Simulation summary

Within r2SCAN, SnSrBaS₄ (space group I4mm, no. 107) is found to have a cell volume per atom of 27.1 Å^3/atom.

ZnCuZr₆ (space group Pm-3, no. 200) was studied in PBEsol, where its cell volume per atom equals 19.5 Å^3/atom.

BiInCs₂Br₆ (space group Fm-3m, no. 225) ((001) plane strained biaxially by +2%) was studied in r2SCAN, where its cell volume per atom equals 42.6 Å^3/atom.

ZrYGe (space group I4/mmm, no. 139) was studied in r2SCAN, where its cell volume per atom equals 22.9 Å^3/atom.

As₄SO₇ (space group P-1, no. 2) (pressure: 1.5 GPa) was studied in r²SCAN+D3(BJ), where its cell volume per atom equals 14.9 Å^3/atom.

Within HSE06, BeAs₂ (space group P2₁/c, no. 14) (pressure: 5 GPa) is found to have a cell volume per atom of 18.0 Å^3/atom.

Mn2Co2Nb2O9 (space group P1) was studied in PBE+U, where its cell volume per atom equals 11.7 Å^3/atom.

SnHfSe₂Te₂ (space group Pm, no. 6) ((001) plane strained biaxially by -2%) was studied in rev-vdW-DF2, where its cell volume per atom equals 28.6 Å^3/atom.

Within HSE06, NaAcPb2S4 (space group Fmmm) is found to have a cell volume per atom of 26.7 Å^3/atom.

Cu₅NiRu₂ (space group C2/m, no. 12) (pressure: 10 GPa) was studied in r2SCAN, where its cell volume per atom equals 11.6 Å^3/atom.

Within PBEsol, Pt7Ni3 (space group C2/m) (spins alternating (010) planes) is found to have a cell volume per atom of 13.7 Å^3/atom.

Within PET-OMAD-S (machine-learned potential), TiLa₃Sb₅ (space group P6₃/mcm, no. 193) (uniaxial strain ∥ [11-20]: -2%) is found to have a cell volume per atom of 26.8 Å^3/atom.

ordered Al₀.₂₅In₀.₁₂₅Ga₀.₆₂₅As₀.₈₇₅Sb₀.₁₂₅ (space group Pm, no. 6) was studied in vdW-DF3-opt2, where its cell volume per atom equals 24.7 Å^3/atom.

Ag₂CoSc₃ (space group P4/mmm, no. 123) ((001) plane strained biaxially by +2.25%) was studied in PET-OMat-S (machine-learned potential), where its cell volume per atom equals 18.9 Å^3/atom.

Within rev-vdW-DF2, W₃SSe₅ (space group Cm, no. 8) is found to have a cell volume per atom of 20.2 Å^3/atom.

Mo₂Y₂O₇ (space group Fd-3m, no. 227) (pressure: 5 GPa) was studied in PET-OMat-S (machine-learned potential), where its cell volume per atom equals 12.4 Å^3/atom. When Mo2Y2O7 (Fd-3m) at ambient pressure is measured, the volume is 12.17 Å³/atom (diffraction).